Computed values

As measured, YVO4 (I41/amd) has a volume of 13.28 Å³/atom (diffraction). PW91 gives scheelite-type YVO4 (I41/a) a volume of 12.1 Å³/atom.

SevenNet-0 (machine-learned potential) gives GaAlN2 (P4/mmm) (+0.8% biaxial strain in the (001) plane) a volume of 9.1 Å³/atom.